NbPt (P4/mmm) was studied in BEEF-vdW (remark: without LO-TO splitting), where its highest phonon wavenumber at q = 0 (without LO–TO splitting) equals 182 1/cm. Cs2MoOBr5 (I4mm) (+1.5% biaxial strain in the (001) plane) was studied in DFT-r2SCAN (remark: without LO-TO splitting), where its highest phonon wavenumber at q = 0 (without LO–TO splitting) equals 980 1/cm. hexagonal GaN (+6.75% shear strain between [1-100] and [11-20]) was studied in DFT-r2SCAN (remark: without LO-TO splitting), where its highest phonon wavenumber at q = 0 (without LO–TO splitting) equals 696 1/cm. Experiment gives unstrained GaN (P63mc) a highest zone-centre phonon of 692 cm⁻¹ (300 K, inelastic x-ray scattering). Within DFT-PBEsol, SrCaHgF6 (Imm2) (remark: without LO-TO splitting) is found to have a highest phonon wavenumber at q = 0 (without LO–TO splitting) of 354 1/cm. Within DFT-r2SCAN, Zn2Cd2STe3 (C2) (remark: without LO-TO splitting) is found to have a highest phonon wavenumber at q = 0 (without LO–TO splitting) of 281 1/cm. Within DFT-PBEsol, AuCu (P-6m2) (remark: without LO-TO splitting) is found to have a highest phonon wavenumber at q = 0 (without LO–TO splitting) of 220 1/cm. Within DFT-PBEsol, MgCdPb2As4 (I-4) (remark: without LO-TO splitting) is found to have a highest phonon wavenumber at q = 0 (without LO–TO splitting) of 284 1/cm. Within DFT-PBEsol, Ag2CO3 (P21/m) (remark: without LO-TO splitting) is found to have a highest phonon wavenumber at q = 0 (without LO–TO splitting) of 1496 1/cm. Ti3Pb (P63/mmc) was studied in DFT-HSE06 (remark: without LO-TO splitting), where its highest phonon wavenumber at q = 0 (without LO–TO splitting) equals 275 1/cm. Within DFT-HSE06, CsRbLi2Te2 (P4mm) (remark: without LO-TO splitting) is found to have a highest phonon wavenumber at q = 0 (without LO–TO splitting) of 313 1/cm. Within PET-OMat-S (machine-learned potential), Cu3Au-type MnNi3 (-1% uniaxial strain along [110]) (remark: without LO-TO splitting) is found to have a highest phonon wavenumber at q = 0 (without LO–TO splitting) of 291 1/cm. CrB-type YCo (Cmcm) was studied in MACE-MPA-0 (machine-learned potential) (remark: without LO-TO splitting), where its highest phonon wavenumber at q = 0 (without LO–TO splitting) equals 238 1/cm.